DFT results

WMo2C3 (space group P-6m2) by PET-OMat-S (machine-learned potential) -> elastic constant C44 223.3 GPa
InGaSc2Al2N6 (space group Cm) by PET-OMat-S (machine-learned potential) -> elastic Debye temperature 556.4 K
BiSbSe3 (space group R3m), sheet, 2-layer by r2SCAN+D3(BJ) -> calculated band gap 0.65 eV
distorted 1T-niobium(IV) telluride (010) surface, slab thickness = 7.3 Å by PBEsol -> mean distance to the nearest neighbour 2.639 Å, distance between the film's outermost nuclei 6.124 Å, shortest distance between two atoms 2.567 Å
orthorhombic zinc germanium dinitride (100) surface, slab thickness = 8.2 Å by HSE06@PBE -> ionization potential 6.46 eV
SnSi2Ge3 (space group I-4m2), (100) surface, 6.1 Å film, hydrogen-capped by SevenNet-0 (machine-learned potential) -> surface energy relative to the bulk and H2 molecules 0.127 J/m²
In2CuIrSn2 (space group R-3m) by MACE-MPA-0 (machine-learned potential) -> elastic constant C44 20.16 GPa
ScVGe4 (space group F222), (110) surface, 6.6 Å film by MACE-MPA-0 (machine-learned potential) -> surface energy 1.12 J/m2
wurtzite MgO (space group P63mc) by HSE06 -> calculated band gap 5.15 eV [measured: MgO (rock salt, Fm-3m): band gap 7.83 eV]
alpha-cristobalite germanium(IV) oxide (001) surface, slab thickness = 5.5 Å by PBE -> surface energy 1.38 J/m2
La2Si3N4O3 (100) surface (space group P-421m), slab thickness = 11.7 Å by vdW-DF-cx -> calculated smallest direct gap 1.996 eV
InGa3Se4, sheet by PBEsol -> formation energy -0.52 eV/atom
Si6C5Ge (space group Pmm2), neutral Ge interstitial, 48-atom cell by PBEsol -> density of states within about 0.4 eV of the Fermi level 0.103 states/eV per atom
CrMoO6 (space group Pm) by r2SCAN+rVV10 -> electron effective mass 5.16 m_e
α-germanium(II) sulfide, sheet, 3-layer by LDA -> ionization potential 4.88 eV [measured: GeS (orthorhombic (GeS-type, Pnma)): ionisation energy 5.7 eV (photoemission)]
Al4C2Si, (11-20) film, thickness ≈ 7 Å, indices referred to the ordered cell, Sn substituted for the outermost Si by PBEsol -> ionization potential 4.14 eV